Relaxed structures from a DFT study of Si on O's site in BaTiO3 (R3m)

They can include metastable forms and reference structures, such as a clean host or a free molecule. Learned potentials proposed many of the starting structures, and made any amorphous part.

A periodic cell (Ba26O77SiTi26, charge +5, atomic moments summing to 0.8 μB), relaxed in r2SCAN with forces of up to 0.13 eV/Å left:
130
Lattice="-2.8399 11.4772 -4.6628 -8.5196 -1.6396 -9.3255 -5.6797 6.5584 9.3255" pbc="T T T"
O -9.946 4.114 -11.571
O -9.975 9.072 -11.559
Ti -11.348 9.9 -10.603
Ba -8.488 8.266 -9.341
O -8.5 3.263 -9.247
O -9.974 5.789 -9.203
O -11.37 8.218 -9.243
O -12.827 10.697 -9.212
O -9.901 10.672 -9.211
O -7.128 10.702 -9.211
Ti -8.531 1.58 -8.379
Ti -11.311 6.718 -8.268
Ti -8.497 11.483 -8.228
Ba -8.263 5.329 -7.145
Ba -5.69 9.861 -6.957
O -8.508 0.053 -6.899
O -5.705 4.874 -6.886
O -12.775 7.331 -6.873
O -9.94 7.397 -6.903
O -7.087 7.511 -6.883
Ba -11.352 9.857 -6.94
O -8.526 9.853 -6.887
O -12.775 12.323 -6.878
O -11.026 4.435 -6.786
O -9.949 12.314 -6.846
O -8.767 2.706 -6.725
Si -9.924 3.517 -6.026
Ti -11.349 13.143 -5.862
Ti -8.502 8.312 -5.849
Ti -5.486 3.439 -5.644
Ba -17.025 16.385 -4.653
O -5.735 1.657 -4.6
O -7.076 4.109 -4.585
O -4.229 4.131 -4.562
O -8.482 6.527 -4.565
Ba -11.331 6.566 -4.623
Ba -5.618 6.652 -4.627
O -12.741 9.018 -4.568
O -9.941 9.028 -4.57
O -7.094 9.056 -4.556
O -4.292 9.06 -4.552
Ba -14.16 11.501 -4.641
Ba -8.535 11.493 -4.629
O -5.682 11.473 -4.559
O -9.963 13.933 -4.556
O -15.608 13.962 -4.581
O -9.778 4.049 -4.541
O -11.357 11.442 -4.541
O -12.808 13.964 -4.548
Ba -8.445 1.471 -4.396
Ti -11.35 9.844 -3.563
Ti -5.668 9.884 -3.572
Ti -14.177 14.784 -3.569
Ti -8.32 5.036 -3.462
Ti -2.688 5.02 -3.483
Ba -11.332 3.293 -2.257
Ba -5.672 3.296 -2.279
O -9.941 5.742 -2.268
O -7.071 5.752 -2.261
Ba -14.168 8.233 -2.347
Ba -8.505 8.228 -2.304
Ba -2.813 8.25 -2.325
Ba -5.727 13.05 -2.291
Ba -11.368 13.125 -2.31
O -4.239 0.856 -2.25
O -8.494 3.258 -2.203
O -2.842 3.259 -2.217
O -12.755 5.782 -2.205
O -4.282 5.77 -2.202
O -11.347 8.17 -2.238
O -5.664 8.177 -2.201
O -12.813 10.683 -2.238
O -9.928 10.654 -2.214
O -7.114 10.683 -2.215
O -4.235 10.721 -2.236
O -14.215 13.098 -2.229
O -8.547 13.07 -2.213
O -12.773 15.621 -2.228
Ti -11.318 6.56 -1.27
Ti -2.931 1.686 -1.222
Ti -5.589 6.632 -1.178
Ti -14.121 11.527 -1.216
Ti -8.526 11.471 -1.241
Ba -8.523 4.944 0.016
Ba -2.858 4.968 -0.016
Ba -5.695 9.842 0.017
Ba -11.31 9.872 0
O -12.738 12.35 0.037
O -4.298 2.461 0.074
O -1.455 2.517 0.142
O -11.353 4.899 0.1
O -5.707 4.88 0.1
O -12.748 7.439 0.144
O -9.911 7.397 0.098
O -7.135 7.408 0.112
O -4.239 7.373 0.146
O -8.529 9.82 0.128
O -9.966 12.324 0.123
O -7.093 12.302 0.14
Ba -8.701 14.655 0.109
O -5.799 14.721 0.108
O -11.358 14.755 0.107
Ti -5.749 3.272 1.062
Ti -8.54 8.206 1.082
Ti -11.279 13.184 1.126
Ti -5.696 12.979 1.196
Ba -5.768 6.615 2.322
O -4.402 3.998 2.36
O -7.142 4.122 2.44
Ba -11.318 6.554 2.354
O -8.514 6.557 2.448
O -10.096 9.038 2.448
Ba -8.498 11.474 2.372
O -5.663 11.463 2.422
O -9.936 13.939 2.416
O -7.138 13.949 2.448
O -8.534 16.374 2.437
O -7.069 9.054 2.464
Ti -8.514 4.938 3.414
Ti -5.662 9.789 3.466
Ti -8.466 14.796 3.454
Ti -3.564 4.643 3.77
Ba -8.526 8.224 4.676
O -7.096 5.789 4.797
O -4.362 5.842 4.838
O -5.704 8.209 4.771
O -7.108 10.701 4.778
O -8.513 13.103 4.784
Ti -5.838 6.653 5.871
O -7.108 7.413 7.106

A periodic cell (Ba12O35SiTi12, charge +4), relaxed in r2SCAN with forces of up to 0.27 eV/Å left:
60
Lattice="-5.6797 6.5584 -4.6628 2.8399 8.198 4.6628 5.6797 6.5584 -4.6628" pbc="T T T"
O -2.846 9.828 -6.855
Ba -0.006 9.842 -6.937
O 2.813 9.834 -6.894
O -1.378 12.379 -6.874
O 1.379 12.39 -6.925
O 1.413 17.251 -6.899
Ti -0.111 12.997 -5.67
Ba -2.852 11.457 -4.657
Ba 5.608 6.539 -4.634
Ba -0.026 6.604 -4.642
O -4.258 8.971 -4.561
O 1.353 9.049 -4.556
O 4.301 9.063 -4.571
O -0.011 11.51 -4.596
Ba 2.787 11.459 -4.639
O 4.259 13.939 -4.568
O 1.473 13.989 -4.571
O 2.913 16.406 -4.587
O 1.392 18.851 -4.553
O -2.855 6.553 -4.549
O -1.419 9.062 -4.531
O -1.397 13.898 -4.519
Ba 0.304 16.382 -4.262
Ti 5.773 9.864 -3.76
Ti -3.028 5.01 -3.466
Ti -0.04 9.748 -3.506
Ti 2.911 14.709 -3.544
Ba 2.555 7.896 -2.447
O 1.309 5.702 -2.262
Ba -2.873 8.204 -2.277
O -0.076 8.212 -2.253
Ba -0.069 13.14 -2.266
Ba 5.701 13.133 -2.309
O 2.856 13.152 -2.271
O 4.301 15.591 -2.259
O -1.444 5.757 -2.223
O -1.461 10.721 -2.236
O 1.46 10.733 -2.233
O -1.395 15.618 -2.244
O 1.435 15.588 -2.156
O 5.238 8.692 -2.041
Si 4.254 9.945 -1.714
Ti 5.682 16.411 -1.293
Ti -0.101 6.504 -1.24
Ti -2.851 11.376 -1.181
Ti -0.002 16.365 -1.175
Ti 2.578 11.743 -1.13
O 3.27 9.807 -0.428
Ba -0.009 9.831 0.01
O 4.264 12.264 0.03
O -0.01 4.937 0.061
O 1.495 7.449 0.081
O -1.421 12.349 0.108
O 1.392 12.308 0.102
O 5.671 14.676 0.051
Ti 5.644 13.047 1.054
Ti 2.84 8.014 1.22
O 1.431 9.091 2.345
Ba 2.835 11.463 2.293
O 2.814 6.6 2.406

A periodic cell (Ba12O35SiTi12, charge +3, atomic moments summing to 0.8 μB), relaxed in r2SCAN with forces of up to 0.30 eV/Å left:
60
Lattice="-5.6797 6.5584 -4.6628 2.8399 8.198 4.6628 5.6797 6.5584 -4.6628" pbc="T T T"
Ba 0.045 9.824 -6.985
O -2.829 9.794 -6.945
O 2.862 9.807 -6.884
O -1.368 12.21 -6.928
O 1.425 12.291 -6.923
O 0.006 14.686 -6.904
O 1.471 17.202 -6.891
Ti -0.031 13.138 -5.859
Ba -2.848 11.413 -4.662
Ba 2.834 11.481 -4.709
O -2.827 6.558 -4.59
Ba 0.013 6.738 -4.591
O -4.262 8.988 -4.61
O 1.431 9.008 -4.556
O 4.291 8.97 -4.554
O -1.375 9.052 -4.58
O -1.378 13.843 -4.619
O 1.503 13.966 -4.597
O 4.286 13.957 -4.574
Ba 0.165 16.333 -4.574
O 2.929 16.421 -4.626
O 1.426 18.809 -4.607
O 0.074 11.432 -4.536
Ti 5.732 9.717 -3.626
Ti -0.028 9.81 -3.618
Ti 2.919 14.781 -3.612
Ti -2.976 5.008 -3.509
Ba 2.722 7.735 -2.456
Ba -0.012 13.121 -2.354
Ba 0.014 3.253 -2.295
Ba -2.822 8.191 -2.331
O -2.798 13.108 -2.309
Ba 5.751 13.121 -2.329
O 2.889 13.324 -2.269
O -1.353 15.561 -2.298
O 1.434 15.619 -2.253
O 4.337 15.616 -2.277
O 1.331 5.657 -2.203
O -1.413 5.771 -2.23
O 0.036 8.172 -2.226
O -1.345 10.682 -2.244
O 1.923 10.69 -2.182
Si 3.467 10.184 -1.727
Ti 0.009 16.339 -1.283
Ti 5.708 16.404 -1.281
Ti -0.047 6.52 -1.228
Ti -2.788 11.38 -1.224
Ti 2.743 12.165 -0.925
O 3.092 9.7 -0.179
Ba 0.09 9.834 -0.012
O 5.72 14.62 0.047
O 1.496 7.359 0.077
O -1.398 12.336 0.072
O 4.271 12.349 0.103
O -0.059 4.834 0.181
O 1.329 12.33 0.192
Ti 2.851 8.028 1.147
Ti 5.802 13.02 1.111
O 1.476 9.036 2.325
Ba 2.834 8.166 4.631

A periodic cell (Ba12O35SiTi12, charge +6), relaxed in r2SCAN with forces of up to 0.25 eV/Å left:
60
Lattice="-5.6797 6.5584 -4.6628 2.8399 8.198 4.6628 5.6797 6.5584 -4.6628" pbc="T T T"
O 2.774 9.828 -6.976
O 1.421 12.398 -6.998
O -2.788 9.722 -6.878
O 1.438 17.153 -6.924
O -1.327 12.25 -6.85
Ti -0.032 12.876 -5.584
O 4.286 9.331 -4.836
Ba 2.81 11.816 -4.84
O 1.428 13.999 -4.675
O -2.773 6.511 -4.58
Ba 0.058 6.546 -4.593
Ba 5.633 6.583 -4.563
O -4.197 8.952 -4.561
O -1.228 8.975 -4.566
O 0.177 11.376 -4.571
O -1.296 13.812 -4.556
Ba -0.026 16.344 -4.624
O 2.893 16.341 -4.576
O 1.473 18.77 -4.588
O 2.919 6.427 -4.487
Ba -2.737 11.404 -4.53
O 1.924 8.925 -4.297
Ti -2.967 5.021 -3.518
Si 3.331 9.457 -3.526
Ti 2.758 14.839 -3.5
Ti 2.828 4.941 -3.442
Ti -0.053 9.692 -3.42
O 4.671 9.172 -2.509
O 2.502 10.455 -2.516
Ba 0.011 3.293 -2.337
O 1.451 5.537 -2.266
O -1.351 5.766 -2.267
Ba -2.781 8.224 -2.282
O -1.172 10.594 -2.306
O 2.892 13.058 -2.259
O 1.455 15.529 -2.283
Ba 2.817 18.014 -2.318
O 0.106 8.168 -2.228
O -2.797 13.042 -2.179
Ba -0.005 13.118 -2.249
Ba 5.695 13.173 -2.249
O -1.367 15.528 -2.198
O 4.284 15.599 -2.219
Ba 2.678 7.684 -1.775
Ti 5.671 16.454 -1.361
Ti -0.002 16.348 -1.256
Ti -0.139 6.546 -1.106
Ti -2.876 11.602 -1.023
Ti 2.841 11.671 -1
O -1.366 7.392 0.027
Ba -0.01 9.824 0.046
O 1.434 12.227 -0.008
O 4.322 12.19 -0.011
O 0.017 4.981 0.134
O -1.403 12.309 0.07
O 2.868 9.72 0.154
O 1.459 7.322 0.286
Ti 0.339 3.439 1.041
Ti 2.784 8.252 1.293
O 1.447 9.023 2.468

A periodic cell (Ba12O35SiTi12, charge +6), relaxed in HSE06 with forces of up to 0.14 eV/Å left:
60
Lattice="-5.6797 6.5584 -4.6628 2.8399 8.198 4.6628 5.6797 6.5584 -4.6628" pbc="T T T"
Ba 0.043 9.852 -6.978
O 2.799 9.777 -6.919
O 1.291 12.388 -6.921
O 1.537 17.329 -6.833
Ti 0.021 13.002 -5.781
Ba 5.659 6.587 -4.664
Ba 2.771 11.46 -4.691
O -2.861 6.506 -4.568
O 2.789 6.497 -4.615
O 4.194 9.022 -4.606
O -1.58 9.066 -4.6
O -0.113 11.602 -4.6
O 1.41 13.997 -4.6
O 4.201 13.951 -4.581
O 2.931 16.383 -4.576
O 1.221 9.173 -4.545
O 1.437 18.963 -4.543
Ba 0.441 16.63 -4.394
Ti 5.558 9.818 -3.696
Ti -0.311 9.73 -3.629
Ti 2.907 14.741 -3.621
Ti 3.006 4.998 -3.513
Ba 2.386 7.978 -2.665
Ba -0.014 13.248 -2.355
Ba -0.016 3.296 -2.322
O 4.178 5.818 -2.268
Ba -2.964 8.21 -2.317
O -0.134 8.288 -2.321
O -1.345 10.772 -2.266
O 2.817 12.964 -2.285
Ba 5.667 13.102 -2.308
O -2.795 13.182 -2.343
O 4.271 15.566 -2.257
O 2.802 3.3 -2.247
O -1.49 5.754 -2.238
O 1.228 5.782 -2.226
O 1.359 15.639 -2.206
O 5.374 8.424 -2.076
O 4.101 10.44 -2.116
Ti -0.162 6.473 -1.26
Ti -2.758 11.483 -1.3
Ti -0.076 16.419 -1.305
Ti 5.652 16.415 -1.349
Si 4.159 9.075 -1.121
Ti 2.962 11.738 -0.953
O 2.937 9.768 -0.186
O 4.198 7.735 -0.124
Ba 2.754 14.804 -0.055
Ba 2.706 4.954 -0.045
Ba -0.049 9.819 -0.01
O 1.416 12.223 0.002
O 1.273 2.483 0.133
O -0.131 4.917 0.1
O 1.426 7.435 0.11
O 4.263 12.319 0.065
O -1.381 12.35 0.079
Ti -0.068 13.157 1.026
Ti 2.648 8.115 1.228
O 1.4 9.061 2.327
O 4.263 9.094 2.395

A periodic cell (Ba12O35SiTi12, charge +5, net moment 1 μB), relaxed in HSE06 with forces of up to 0.12 eV/Å left:
60
Lattice="-5.6797 6.5584 -4.6628 2.8399 8.198 4.6628 5.6797 6.5584 -4.6628" pbc="T T T"
Ba 0.057 9.861 -6.976
O -1.348 12.296 -6.956
O -2.745 9.696 -6.883
O 2.802 9.81 -6.9
O 1.43 12.304 -6.907
O 0.072 14.709 -6.879
Ti 0.106 13.194 -5.912
Ba -5.592 6.64 -4.69
Ba -2.744 11.482 -4.709
Ba 2.849 11.516 -4.698
O 1.478 18.849 -4.653
O 2.938 6.493 -4.579
O -1.408 8.925 -4.624
O -4.227 9.045 -4.552
O 1.397 8.987 -4.603
O 4.261 9.075 -4.563
O -0.012 11.368 -4.584
O -1.404 13.951 -4.605
O 2.803 16.356 -4.581
O -2.848 6.506 -4.55
O 1.461 13.884 -4.535
O 4.199 13.955 -4.525
Ba 0.149 16.257 -4.446
Ti 5.69 9.81 -3.793
Ti 0.031 9.77 -3.699
Ti 3.107 5.041 -3.553
Ti 2.88 14.833 -3.613
Ti -2.776 5.104 -3.399
Ba 5.975 13.467 -2.545
Ba -0.006 13.129 -2.372
O -1.434 5.705 -2.281
O 1.453 5.728 -2.318
O -0.021 8.078 -2.279
Ba 2.872 8.144 -2.347
Ba -2.75 8.199 -2.323
O 1.194 10.505 -2.311
O -2.818 13.139 -2.301
O -1.419 15.534 -2.343
O 4.289 15.549 -2.269
O -1.72 10.658 -2.246
O 1.448 15.451 -2.201
O 5.351 10.844 -2.121
O 3.137 12.582 -2.121
Si 4.272 11.711 -1.373
Ti 0.187 6.562 -1.281
Ti 5.7 16.475 -1.314
Ti 0.165 16.411 -1.196
Ti 2.094 11.163 -0.953
Ti -2.628 11.684 -1.046
O 0.06 4.858 0.01
O 1.458 7.361 -0.04
Ba -0.18 9.704 0.023
O 2.796 9.773 0.017
O -1.387 12.297 0.031
Ba 2.926 14.718 0
O 4.494 12.241 0.093
O 1.325 12.32 0.155
Ti 3.037 8.17 1.141
Ba 2.94 11.481 2.302
O 1.417 9.145 2.402

A periodic cell (Ba12O35SiTi12, charge +4), relaxed in HSE06:
60
Lattice="-5.6797 6.5584 -4.6628 2.8399 8.198 4.6628 5.6797 6.5584 -4.6628" pbc="T T T"
O 1.452 12.26 -7.117
O -1.398 12.31 -6.97
O -2.812 9.766 -6.909
O 1.393 17.244 -6.883
Ti -0.096 13.264 -5.863
Ba 2.768 11.507 -5.069
O 1.434 13.952 -4.787
O 1.421 8.927 -4.727
O 0.01 11.373 -4.73
Ba -2.777 11.473 -4.709
O -1.339 13.862 -4.665
O 2.859 16.36 -4.679
O 2.911 6.614 -4.584
O -1.375 8.965 -4.646
Ba 0.072 16.376 -4.615
Ti 0.035 9.815 -3.784
Ti 2.87 14.694 -3.789
Ti -2.902 5.068 -3.6
Ti 3.029 5.013 -3.537
Ti 5.93 9.96 -3.365
O 4.073 10.456 -2.847
O 2.841 12.939 -2.696
O 1.437 10.619 -2.58
O -1.372 5.711 -2.354
Ba -2.763 8.21 -2.428
Ba 0.034 13.099 -2.412
Ba 5.68 13.075 -2.354
O 4.244 15.446 -2.384
Ba 2.839 18.029 -2.428
O 0.042 8.113 -2.298
Ba 2.773 8.134 -2.268
O 5.586 8.209 -2.321
O -1.448 10.671 -2.306
Si 2.845 11.368 -2.263
O -2.801 13.06 -2.279
O 1.411 15.532 -2.346
O 1.411 5.745 -2.229
O -1.36 15.548 -2.217
O 5.782 17.809 -2.196
Ba 0.052 3.239 -1.888
Ti 5.475 16.227 -1.374
Ti 0.089 16.346 -1.367
Ti 0.022 6.532 -1.344
Ti -2.641 11.468 -1.205
O -1.439 7.411 -0.062
Ba 0.008 9.78 -0.103
Ti 2.884 11.45 0.007
O -1.4 12.254 -0.013
Ba -2.784 14.729 0.012
O 0.042 14.699 0.013
Ba 2.831 14.759 -0.043
O 0.037 4.85 0.077
O 1.483 7.386 0.136
O 1.323 12.284 0.102
O 7.08 12.353 0.082
O 1.294 2.445 0.154
O 2.923 9.685 0.219
O 4.376 12.393 0.172
Ti 2.716 8.079 1.292
O 1.445 8.915 2.456

A periodic cell (Ba12O35SiTi12, charge +3, net moment 1 μB), relaxed in HSE06 with forces of up to 0.14 eV/Å left:
60
Lattice="-5.6797 6.5584 -4.6628 2.8399 8.198 4.6628 5.6797 6.5584 -4.6628" pbc="T T T"
O 2.815 9.817 -6.952
Ba -0.002 9.842 -6.939
O 1.43 12.353 -6.931
O -2.821 9.803 -6.802
O -1.35 12.385 -6.826
Ti -2.837 8.199 -5.815
Ti -0.112 13.04 -5.675
O 4.249 9.011 -4.765
O 2.862 6.495 -4.576
Ba 5.639 6.55 -4.637
O -4.121 8.932 -4.55
O 1.366 9.072 -4.573
Ba -2.814 11.507 -4.617
O 0 11.529 -4.578
Ba 2.786 11.514 -4.637
O 4.249 13.971 -4.601
O -2.827 6.499 -4.518
O -1.364 9.06 -4.515
O -1.399 13.91 -4.502
O 1.471 13.954 -4.53
O 2.832 16.354 -4.525
O 1.417 18.864 -4.498
Ba 0.154 16.326 -4.137
Ti 0.009 9.74 -3.56
Ti 2.908 14.749 -3.595
Ti -2.928 5.085 -3.415
Ba 2.757 8.127 -2.377
Ba 5.706 13.217 -2.359
O -1.427 5.773 -2.301
O 1.357 5.8 -2.285
O -0.016 8.229 -2.272
Ba -2.908 8.285 -2.251
Ba 0.001 13.132 -2.258
O 4.294 15.581 -2.258
O -1.56 10.708 -2.197
O 1.536 10.65 -2.235
O 6.699 10.678 -2.182
O 2.956 12.984 -2.246
O -2.901 13.072 -2.185
O 5.468 8.455 -2.081
O -1.361 15.59 -2.145
O 1.437 15.556 -2.128
Si 5.159 10.083 -2
Ti 5.685 16.43 -1.362
Ti -0.022 6.567 -1.338
Ti -2.726 11.611 -1.088
Ti 2.689 11.559 -1.124
O -0.016 4.985 -0.106
Ba -0.022 9.856 -0.029
O 1.461 12.272 0.024
Ba 2.862 14.76 -0.041
O 1.494 7.411 0.061
O 2.91 9.773 0.09
O -1.444 12.324 0.07
O 4.338 12.27 0.093
Ti 0.042 3.298 0.467
Ti 5.676 13.112 1.03
Ti 2.798 8.218 1.055
Ba 2.849 11.48 2.139
O 1.39 9.047 2.352

A periodic cell (Ba12O35SiTi12, charge +2), relaxed in HSE06 with forces of up to 0.28 eV/Å left:
60
Lattice="-5.6797 6.5584 -4.6628 2.8399 8.198 4.6628 5.6797 6.5584 -4.6628" pbc="T T T"
Ba -0.031 9.829 -6.952
O 2.788 9.804 -6.968
O 1.416 12.342 -6.933
O -2.82 9.784 -6.816
O -1.358 12.407 -6.823
Ti -2.869 8.195 -5.819
Ti -0.092 12.992 -5.645
O 4.137 8.997 -4.783
Ba 2.793 11.508 -4.659
O 2.845 6.516 -4.596
Ba 5.62 6.526 -4.627
O 1.358 9.049 -4.588
Ba -2.844 11.483 -4.641
O -0.01 11.516 -4.577
O 1.441 13.945 -4.564
O 4.237 13.951 -4.6
O -2.836 6.479 -4.529
O -4.061 8.948 -4.544
O -1.35 9.038 -4.533
O -1.389 13.929 -4.535
O 2.826 16.336 -4.503
O 1.435 18.929 -4.447
Ba 0.092 16.312 -4.21
Ti 2.868 14.755 -3.582
Ti -2.988 5.017 -3.48
Ti 0.012 9.673 -3.545
Ba 5.684 13.251 -2.384
O -1.404 5.772 -2.294
O 1.389 5.819 -2.294
Ba 2.799 8.147 -2.347
Ba -2.924 8.248 -2.267
O -0.013 8.234 -2.278
O 5.507 8.63 -2.314
O 2.946 12.974 -2.256
O 4.262 15.561 -2.267
O 1.549 10.637 -2.249
O -1.596 10.706 -2.194
O -2.903 13.091 -2.193
Ba -0.023 13.106 -2.247
O 1.431 15.516 -2.156
Si 5.193 10.292 -2.104
O -1.39 15.578 -2.145
O 6.831 10.801 -1.943
Ti 5.65 16.42 -1.36
Ti -0.035 6.5 -1.317
Ti -2.848 11.577 -1.157
Ti 2.714 11.538 -1.143
O 0.033 4.923 -0.161
Ba -0.05 9.852 -0.045
O 1.445 12.256 0.024
Ba 2.834 14.731 -0.036
O 1.493 7.4 0.076
O 2.872 9.767 0.11
O -1.444 12.33 0.089
O 4.316 12.312 0.124
Ti -0.029 3.184 0.455
Ti 5.654 13.148 1.043
Ti 2.775 8.223 1.069
Ba 2.828 11.482 2.127
O 1.365 9.037 2.35

A periodic cell (Ba12O35SiTi12, charge +1, net moment 1 μB), relaxed in HSE06 with forces of up to 0.13 eV/Å left:
60
Lattice="-5.6797 6.5584 -4.6628 2.8399 8.198 4.6628 5.6797 6.5584 -4.6628" pbc="T T T"
Ba -0.005 9.815 -6.968
O -2.795 9.804 -6.853
O 2.789 9.797 -6.891
O -1.343 12.394 -6.87
O 1.389 12.419 -6.914
Ti -0.064 12.959 -5.684
O 4.342 9.009 -4.783
Ba -2.814 11.475 -4.664
Ba 2.794 11.473 -4.671
O -2.81 6.502 -4.551
O 2.862 6.51 -4.57
O -4.089 8.911 -4.569
O 0.005 11.513 -4.619
O -1.394 13.94 -4.568
O 4.236 13.93 -4.556
O 1.447 13.963 -4.569
O 1.407 18.852 -4.568
O -1.337 9.043 -4.544
O 1.409 9.046 -4.539
O 2.864 16.325 -4.54
Ba 0.139 16.353 -4.369
Ti 2.865 14.748 -3.578
Ti -2.953 4.992 -3.535
Ti -0.031 9.707 -3.463
Ba 5.723 13.166 -2.36
O 1.379 5.785 -2.276
Ba 2.714 8.059 -2.342
Ba -2.873 8.229 -2.291
O -0.032 8.21 -2.262
O -4.101 10.737 -2.303
Ba -0.049 13.137 -2.287
O -1.405 5.773 -2.239
O 5.306 8.835 -2.212
O -1.397 10.695 -2.245
O 1.377 10.678 -2.208
O 2.877 12.979 -2.224
O -2.806 13.123 -2.211
O 1.444 15.548 -2.196
O -1.352 15.602 -2.21
O 4.286 15.559 -2.235
Si 4.513 10.366 -2.121
Ti -0.039 6.475 -1.273
Ti -2.869 11.506 -1.29
Ti 5.667 16.409 -1.291
Ti -0.01 16.394 -1.207
Ti 2.583 11.537 -1.122
O 0.074 4.929 -0.108
Ba -0.061 9.826 0.018
Ba 8.482 14.712 0.001
Ba 2.843 14.754 -0.024
O 1.481 7.386 0.088
O -1.386 12.344 0.143
O 1.373 12.29 0.142
O 2.788 9.787 0.153
O 4.287 12.342 0.164
Ti 0.061 3.256 0.7
Ti 5.659 13.104 1.038
Ti 2.792 8.213 1.067
Ba 2.834 11.463 2.218
O 1.378 9.008 2.39

A periodic cell (Ba12O35SiTi12), relaxed in HSE06 with forces of up to 0.17 eV/Å left:
60
Lattice="-5.6797 6.5584 -4.6628 2.8399 8.198 4.6628 5.6797 6.5584 -4.6628" pbc="T T T"
Ba -0.004 9.818 -6.96
O -2.801 9.812 -6.859
O 2.782 9.809 -6.896
O -1.378 12.395 -6.873
O 1.332 12.468 -6.897
Ti -2.798 8.221 -5.836
Ti -0.055 12.965 -5.719
O 4.357 9.017 -4.793
Ba -2.803 11.479 -4.662
Ba 2.784 11.465 -4.669
Ba 2.824 21.27 -4.67
O -2.809 6.494 -4.554
O 2.861 6.524 -4.573
O -4.095 8.901 -4.571
O -1.374 9.016 -4.587
O 1.418 9.024 -4.575
O -0.012 11.516 -4.636
O 4.238 13.932 -4.57
O -1.41 13.956 -4.551
O 1.442 13.969 -4.559
O 1.386 18.856 -4.566
O 2.864 16.329 -4.542
Ba 0.132 16.36 -4.361
Ti 2.865 14.745 -3.577
Ti 0.022 9.762 -3.407
Ba 5.728 13.159 -2.362
O 1.366 5.787 -2.251
Ba 2.697 8.062 -2.338
Ba -2.855 8.219 -2.302
O -0.052 8.199 -2.269
O 1.26 10.634 -2.273
O -4.106 10.729 -2.302
O -1.438 10.679 -2.264
Ba -0.018 13.126 -2.285
O -1.417 5.76 -2.232
O 5.301 8.825 -2.209
O 2.896 12.97 -2.248
O -2.808 13.114 -2.207
O 1.464 15.533 -2.205
O -1.355 15.6 -2.212
O 4.29 15.556 -2.244
Si 4.468 10.355 -2.138
Ti -0.042 6.484 -1.265
Ti -2.863 11.494 -1.283
Ti 5.666 16.407 -1.28
Ti 2.732 11.514 -1.117
O 0.073 4.938 -0.089
Ba -0.038 9.827 0.014
Ba 2.843 14.775 -0.015
O 1.481 7.399 0.1
O -1.398 12.334 0.142
O 1.333 12.28 0.142
O 2.801 9.798 0.153
O 4.255 12.389 0.206
Ti 0.069 3.266 0.718
Ti 2.828 8.209 1.083
Ti -0.04 13.136 1.087
Ti 5.66 13.121 1.057
Ba 2.843 11.455 2.238
O 1.376 9.021 2.395

A periodic cell (Ba12O35SiTi12, charge -1, net moment 1 μB), relaxed in HSE06 with forces of up to 0.14 eV/Å left:
60
Lattice="-5.6797 6.5584 -4.6628 2.8399 8.198 4.6628 5.6797 6.5584 -4.6628" pbc="T T T"
O -2.82 9.846 -6.953
Ba -0.032 9.829 -6.974
O 0.127 14.605 -6.997
O 2.844 9.81 -6.893
O -1.361 12.305 -6.906
O 1.435 12.265 -6.921
Ti -0.065 13.168 -5.928
Ti 2.776 8.223 -5.844
O 4.385 8.998 -4.665
Ba -2.808 11.499 -4.68
Ba 2.765 11.496 -4.714
O -2.837 6.544 -4.595
O 2.871 6.536 -4.582
Ba -0.017 6.606 -4.623
O -4.076 8.993 -4.644
O -1.327 9.025 -4.569
O 1.489 9.022 -4.569
O 0.017 11.422 -4.552
O 1.457 13.955 -4.564
O 2.847 16.373 -4.574
O 4.24 13.911 -4.52
Ba 0.079 16.333 -4.504
Ti 5.774 9.765 -3.747
Ti -0.074 9.871 -3.507
Ti 2.79 14.685 -3.509
Ba -0.1 13.134 -2.35
O 1.423 5.768 -2.278
Ba 2.749 8.099 -2.331
Ba -2.812 8.18 -2.297
O -4.137 10.632 -2.296
O -1.401 10.638 -2.271
Ba 5.724 13.25 -2.329
O -1.385 5.785 -2.209
O 0.02 8.175 -2.221
O 1.365 10.723 -2.196
Si 4.324 10.654 -2.202
O -2.822 13.053 -2.233
O 2.702 13.238 -2.207
O -1.367 15.59 -2.248
O 1.426 15.628 -2.244
O 4.313 15.612 -2.21
Ti -0.019 6.487 -1.22
Ti -2.937 11.445 -1.238
Ti -0.023 16.347 -1.196
Ti 2.541 11.6 -1.113
O 0.127 4.889 -0.068
O 4.274 7.421 0.02
Ba -0.095 9.806 0.032
O 7.069 12.273 0.028
Ba 8.478 14.703 -0.017
O 1.467 7.394 0.104
O -1.383 12.318 0.11
O 4.247 12.375 0.143
O 2.722 9.83 0.184
O 1.361 12.374 0.206
Ti 2.751 8.272 1.1
Ti -0.123 13.125 1.143
Ti 5.605 13.066 1.1
Ba 2.818 11.473 2.316
O 1.432 9.001 2.411
